Q: What does r2SCAN give for niobium tantalum silicide (Nb₃TaSi₈) (space group #21)?
A: The formation enthalpy is -0.48 eV atom⁻¹.

Task: estimate the PET-OMat-S (machine-learned potential) result for hexagonal Na₃Sb (space group #194) (ε_[11̄00] = +2%, uniaxial) (remark: without LO-TO splitting).
Answer: highest-frequency Γ mode without LO–TO splitting 190 cm^-1

Task: estimate the PBEsol result for copper hafnium vanadium oxide (Cu₂HfVO₄) (space group #123) (P = 16 GPa).
Answer: average volume per atom 9.4 Å3/atom

Q: What does PBEsol give for scandium indium nitride (Sc₃In₂N₅) (space group #12) (ε_[001] = +1%, uniaxial)?
A: The longest Sc bond length in the first coordination shell is 2.300 angstrom and the mean lateral strain ε_lat is -0.198 %.

Task: estimate the r2SCAN result for strontium calcium zinc arsenide (SrCa₃Zn₂As₄) (space group #38).
Answer: density 3.632 g/cm3, average distance from each atom to its closest neighbor 2.559 angstrom, cell parameter a 6.132 angstrom, cell parameter along the b axis 6.133 angstrom, c-axis lattice parameter 15.52 angstrom and average distance from the As site to its first coordination shell 2.276 angstrom

Task: estimate the GFN1-xTB (tight binding) result for CuAu-ordered GaInP₂ (space group #115) (-1% biaxial strain parallel to (001)).
Answer: average volume per atom 23.8 Å3/atom

Q: What does PBE give for B2 AlRu (space group #221)?
A: The density is 7.853 g/cm3, the average distance from each atom to its closest neighbor is 2.601 angstrom, the cell parameter a is 3.003 angstrom and the mean Al-site bond distance (CN = 8) is 2.601 angstrom.
When it is measured, the density is 7.95 g/cm³ (B2) and a = 2.992 Å (quoted from Fleischer et al.).

Task: estimate the PBEsol result for Rb2TaNbO6 (space group Pmm2) (at 20 GPa).
Answer: average volume per atom 12.0 Å3/atom

Task: estimate the PET-OMAD-S+D3(BJ) (machine-learned potential) result for GaIn₃Se₃S (space group #156).
Answer: C44 13.73 GPa and VRH Poisson's ratio 0.277

Q: What does r2SCAN give for RuO2 (space group Fm-3m)?
A: The computed E_gap is 0.94 eV.
Experimentally, RuO2 (phase not stated) has a band gap of 0 eV (metallic, no gap).

Q: What does LDA give for Ge₇Si₃ (space group #160) (P = 2 GPa)?
A: The direction-averaged hole mass m_h (harmonic mean) is 0.128 m_0.

Task: estimate the rigid-ion Morse (force field) result for tetragonal TiBaO₃ (space group #99) (-0.75% biaxial strain parallel to (001)) (remark: doubtful).
Answer: average volume per atom 12.7 Å3/atom
Measurements on unstrained TiBaO3 (P4mm) find a volume of 12.81 Å³/atom (298 K, diffraction).

Task: estimate the PBEsol result for pyrite-type CdSe₂.
Answer: average volume per atom 24.1 Å3/atom

Task: estimate the PBE0 result for copper scandium gallium oxide (Cu₂ScGaO₄) (space group #164).
Answer: computed E_g^dir 4.167 eV

Task: estimate the AM05 result for nickel tin antimonide (Ni₃Sn₂Sb₂) (space group #12) (+0.75% shear deformation between [010] and [100]).
Answer: density of states within about 0.2 eV of the Fermi energy 0.433 states/eV per atom

Task: estimate the LDA result for VZrSiGe (space group #25) (P = 10 GPa).
Answer: density of states within about 0.2 eV of the Fermi energy 0.530 states/eV per atom

Q: What does rVV10 give for hafnium tungsten tantalum silicide (HfW₂TaSi₄) (space group #6)?
A: The computed E_gap is 0.00 eV.

Task: estimate the PBEsol result for Si2GeO6 (space group C222) (at 2.5 GPa).
Answer: computed E_gap 4.70 eV

Q: What does PBEsol give for α-VSr₂O₄ (space group #139) (+1.5% (110) biaxial strain, out-of-plane dimension fixed)?
A: The density of states within about 0.2 eV of the Fermi energy is 0.337 states/eV per atom, the electron spin polarization in an energy window around E_F is 83.08 %, the maximum atom-resolved spin moment is 0.598 μB, the energy difference ΔE with respect to the unstrained lattice is 5.731 meV per atom and the average in-plane normal stress (+ tensile, − compressive) is 4.703 GPa.

Task: estimate the PBEsol result for zirconium titanium platinum silicide (Zr₃TiPt₄Si₄) (space group #6) (+1% biaxial strain parallel to (001)).
Answer: computed E_gap 0.00 eV

Q: What does rev-vdW-DF2 give for Ge4OS3 (space group Pm) (-1.6% uniaxial strain along [010])?
A: The average volume per atom is 19.8 Å3/atom.

Q: What does PBEsol give for barium hafnium zirconium oxide (Ba₂HfZrO₆) (space group #123) (-1.6% biaxial strain parallel to (110))?
A: The ε_zz (z normal to the (110) plane) is 1.107 %.

Task: estimate the PBEsol result for GaAlN2 (space group P3m1) (-1% biaxial strain in the (0001) plane).
Answer: cell parameter a 3.115 angstrom, c-axis lattice parameter 15.36 angstrom, density 4.814 g/cm3, average distance from each atom to its closest neighbor 1.903 angstrom, distance from nitrogen to the closest atom in its first coordination shell 1.893 angstrom and longest N bond length in the first coordination shell 1.958 angstrom

Task: estimate the PBE+D3(BJ) result for AlB₅N₆ (space group #189) (uniaxially strained by -4.5% along [11̄00], zero transverse strain).
Answer: direction-averaged hole mass m_h (harmonic mean) 1.075 m_0, energy difference ΔE with respect to the unstrained lattice 48.71 meV per atom and σ (uniaxial, tension positive) -37.62 GPa

Q: What does PBE give for beta-Ge₃N₄ (space group #176) (initial structure: P63)?
A: The softest optical mode frequency at q = 0 (negative if unstable) is 104.5 cm^-1, the average high-frequency dielectric constant is 5.201 and the isotropically averaged refractive index n(λ → ∞) is 2.280.
When Ge3N4 (Fd-3m) is measured, the refractive index is 2.4 (Brillouin scattering combined with laser ultrasonics).

Q: What does PET-MAD-S 1.6 (machine-learned potential) give for In₃PAs₂ (space group #21)?
A: The average volume per atom is 27.5 Å3/atom.

Task: estimate the PBEsol result for sodium vanadium oxide (NaV₂O₅) (space group #59) (Pmn2₁ symmetry before optimization).
Answer: average volume per atom 12.2 Å3/atom
In experiments on it, the volume is 12.25 Å³/atom (295 K, diffraction).

Task: estimate the SCAN result for ZrHf₂C₂N (space group #156).
Answer: density of states within about 0.2 eV of the Fermi energy 0.158 states/eV per atom

Task: estimate the PBEsol result for Au₂Pb₃O₅F₂ (space group #139).
Answer: softest optical mode frequency at q = 0 (negative if unstable) -129.2 cm^-1

Q: What does HSE06 give for GeSiO₄ (space group #4) (-3.6% (100) biaxial strain, out-of-plane dimension fixed)?
A: The computed E_g^dir is 5.781 eV.

Q: What does PBE+D3(BJ) give for Ga4TeSe3 (space group P2/m) (+4.5% biaxial strain in the (001) plane, other dimensions held)?
A: The energy difference ΔE with respect to the unstrained lattice is 30.38 meV per atom and the average in-plane normal stress (+ tensile, − compressive) is 3.845 GPa.

Task: estimate the PBE result for nickel zinc boride (Ni₇Zn₅B₃) (space group #51).
Answer: cell parameter a 10.96 angstrom, cell parameter along the b axis 2.721 angstrom and c-axis lattice parameter 10.74 angstrom